titanium monosilicide(010) surface (Cmmm, #65), 12.6 Å thick layer by DFT-r2SCAN => density of states within about 0.2 eV of the Fermi energy 0.631 states/eV per atom
Sb₄S₄BrI₃ (Pm, #6), neutral I-on-S antisite (IS) (site 3 of 4), periodic cell with 24 atoms by PBE+D3(BJ) => avg. 1NN radial relaxation around the defect (+ outward, − inward) 0.223 Å, maximum host-atom displacement 0.434 Å
FeNi₂Br₆ (C2/m, #12), sheet, thickness 1 layer by DFT-PBEsol (remark: doubtful: it includes the strain energy of another functional's geometry) => ΔHf -0.5 eV/atom
1T-titanium diselenide, sheet, 3-layer slab by PBE+D3(BJ) => cleaving energy 0.6 J/m^2
rhombohedral indium monoselenide, sheet, 2-layer slab by PBE+D3 => E_vac − E_CBM 4.7 eV [experiment: InSe (layered, R3m): electron affinity 4.45 eV (few layers)]
strontium lanthanum gallate(100) surface (I4mm, #107), 5.8 Å thick layer by DFT-PBE (remark: doubtful: it includes the strain energy of another functional's geometry) => surface energy σ 1.1 J/m^2
ordered Si₀.₅Ge₀.₅ (R3̄m, #166), neutral H interstitial (Hᵢ), 52-atom supercell, Ge-rich conditions by DFT-PBE (remark: doubtful) => energy of formation 1.4 eV
Ni₃Al₅ (C2/m, #12), neutral missing Al atom (VAl) (next to 6 Al and 6 Ni), periodic cell with 32 atoms by DFT-r2SCAN => density of states within about 0.4 eV of the Fermi energy 0.393 states/eV per atom
NbTi3O8 (Cmmm) by DFT-PBEsol => lattice parameter a 6.554 Å, lattice constant b 6.606 Å, lattice constant c 5.927 Å
ZrSnS₂Se₂ (P2/m, #10), sheet, 3-layer slab by PBE+D3(BJ) => cleaving energy 0.4 J/m^2
ZrO2 (P42/nmc), (100) surface, 7.2 Å film by DFT-PBE => computed band gap 3.5 eV [experiment: bulk ZrO2 (tetragonal, P42/nmc): band gap 5.8 eV]
Ag₂Ga₂Se₃S (C2, #5) by rSCAN (remark: doubtful: it includes the strain energy of another functional's geometry) => mixing energy relative to AgGaS₂ and AgGaSe₂ in the I4̄2d structure 2.604 meV per atom
AgCuSn(001) surface (I4/mmm, #139), 6.3 Å thick layer by DFT (LDA) => density of states within about 0.2 eV of the Fermi energy 0.222 states/eV per atom
TiVGe4 (F222) by rev-vdW-DF2 => computed band gap 0.0 eV
PbWO4 (C2/c), neutral W-on-Pb antisite, 24-atom cell by DFT (LDA) (remark: doubtful) => maximum spin magnetic moment on a single atom 1.004 μB
HfCoNiSi₂(010) surface (C2/m, #12), 3.7 Å thick layer by MACE-MPA-0 (machine-learned potential) => surface energy σ 2.2 J/m^2
marcasite-type OsP2 (Pnnm), neutral Os-on-P antisite, 24-atom cell by DFT-PBE => avg. 1NN radial relaxation around the defect (+ outward, − inward) 0.074 Å, maximum host-atom displacement 0.156 Å
Zr₃CN₂ (Immm, #71) by PET-OMat-S (machine-learned potential) (remark: without LO-TO splitting) => highest-frequency Γ mode without LO–TO splitting 565 1/cm
rock-salt hafnium carbide, Zr at the Hf position (ZrHf), 1 out of 16 by DFT-r2SCAN (remark: doubtful) => density of states within about 0.4 eV of the Fermi energy 0.120 states/eV per atom
gallium selenide, sheet by DFT-PBEsol => E_vac − E_CBM 4.1 eV
In₂GeSiO₇ (Cm, #8), neutral H interstitial (Hᵢ), 33-site supercell, all Δμ = 0 relative to the elemental phases by MACE-MPA-0 (machine-learned potential) => energy of formation -0.6 eV
Ba₂PCl (R3̄m, #166), O at the Cl position (OCl), 25% O doping by DFT-PBEsol (remark: doubtful) => maximum spin magnetic moment on a single atom 0.181 μB
niobium phosphide(110) surface (I4₁md, #109), 8.2 Å thick layer by DFT (LDA) => average distance from each atom to its closest neighbor 2.445 Å, distance between the top and bottom atomic planes of the slab 7.090 Å, shortest interatomic distance 2.365 Å
tungstenite (tungsten disulfide) (P6₃/mmc, #194), neutral missing S atom (VS), (0001)-oriented, in-plane biaxial strain of +2%, supercell size 24 atoms by DFT-PBE => computed largest energy gap near the Fermi level 0.228 eV, computed energy of the lowest unoccupied state relative to the highest occupied state 0.228 eV [experiment: undoped WS2 (2H, P63/mmc): band gap 1.35 eV (bulk)]